With PBE, we obtain for FeCoSi4 (space group R-3m) (-2.4% uniaxial strain parallel to [1-100]) a theoretical E_gap of 0.0 eV.
With vdW-DF-cx, we obtain for In4PAs3 (space group Pmm2) a theoretical E_gap of 0.0 eV.
With LDA, we obtain for Y3TiO6 (space group P-62m) ((0001) biaxial strain, ε = +1.5%) a theoretical E_gap of 0.0 eV.
Calculations on muriate of potash (space group P63/mmc) with GW (G0W0 from PBE) yield a theoretical E_gap of 7.8 eV. As measured, KCl (Fm-3m) has a band gap of 8.7 eV.
With PBE0, we obtain for WMoS2Se2 (space group Pm) (+4.5% [100] uniaxial strain, lateral dimensions fixed) a theoretical E_gap of 1.9 eV. Experimentally, WMoS2Se2 (alloy, P63/mmc) has an optical gap of 1.74 eV (nanostructure, UV-Vis absorbance).
With revPBE, we obtain for D03 Fe3Ga (space group Fm-3m) (non-spin-polarized) a theoretical E_gap of 0.0 eV.
Calculations on NaLiClI (space group R3m) (pressure: 0.5 GPa) with PBE yield a theoretical E_gap of 3.3 eV.
Calculations on Ba3PbNb2O9 (space group P63/mmc) (+1% biaxial strain in the (0001) plane) with r2SCAN yield a theoretical E_gap of 3.0 eV.
Calculations on SnGe3O8 (space group C2) with WC yield a theoretical E_gap of 2.8 eV.
Calculations on α-PbO2-type stannic oxide (space group Pbcn) with PBE yield a theoretical E_gap of 0.9 eV. Experimentally, SnO2 (Pbcn) has a band gap of 3.74 eV (film, optical transmission).
Calculations on MgGeTe3 (space group Pm) ((001) biaxial strain, ε = +1.2%) with PBE0 yield a theoretical E_gap of 1.4 eV.
With GW (G0W0 from PBE), we obtain for stishovite (SiO2) (space group P42/mnm) (+4.5% uniaxial strain along [110]) a theoretical E_gap of 7.4 eV. When unstrained SiO2 (P42/mnm) is measured, the optical gap is 8.75 eV (single crystal, 290 K, optical absorption threshold).
With LDA, we obtain for Mo2S3Se (space group P3m1) (+3% [1-100] uniaxial strain, lateral dimensions fixed) a theoretical E_gap of 0.5 eV. Measurements on Mo2S3Se (alloy, P63/mmc) find an optical gap of 1.79 eV (1 layer, photoluminescence).
Calculations on Zr3SSe5 (space group P3m1) with PBEsol (remark: doubtful: the gap is so narrow that the bands may be crossed or inverted) yield a theoretical E_gap of 0.1 eV.
With PBE, we obtain for LaMnFeGe2 (space group I-4m2) (+3% uniaxial strain along [110]) (remark: doubtful) a theoretical E_gap of 0.0 eV.
Calculations on HfGeTi2O8 (space group P422) with PBE yield a theoretical E_gap of 0.5 eV.
Calculations on Si7Ge (space group P-43m) (-1.2% biaxial strain in the (001) plane) with HSE06@PBE yield a theoretical E_gap of 0.9 eV.
With WC, we obtain for strontium manganese trioxide (space group Pm-3m) a theoretical E_gap of 0.5 eV. In the lab, SrMnO3 (4H hexagonal perovskite, P63/mmc) shows a band gap of 2.5 eV (film, UV-Vis transmission).
Calculations on AlBP2 (space group P-3m1) (pressure: 4 GPa) with r2SCAN yield a theoretical E_gap of 0.0 eV.
With GW (G0W0 from PBE), we obtain for TiSiC2 (space group P3m1) (+4.5% uniaxial strain parallel to [1-100]) a theoretical E_gap of 1.5 eV.
With PBE, we obtain for InAlP2 (space group Pmn21) a theoretical E_gap of 1.4 eV. Experimentally, Al0.5In0.5P (alloy, F-43m) has a smallest direct gap of 2.69 eV (film, 5 K).
Calculations on GeSiO4 (space group Cmmm) with GW (G0W0 from LDA) yield a theoretical E_gap of 5.5 eV.
Calculations on zirconium orthosilicate (space group P2/c) with PBE yield a theoretical E_gap of 3.5 eV. When ZrSiO4 (body-centred tetragonal, I41/amd) is measured, the band gap is 6.5 eV (approximate).
With PBE+D3(BJ), we obtain for Mg4CdTe5 (space group R3m) a theoretical E_gap of 1.9 eV.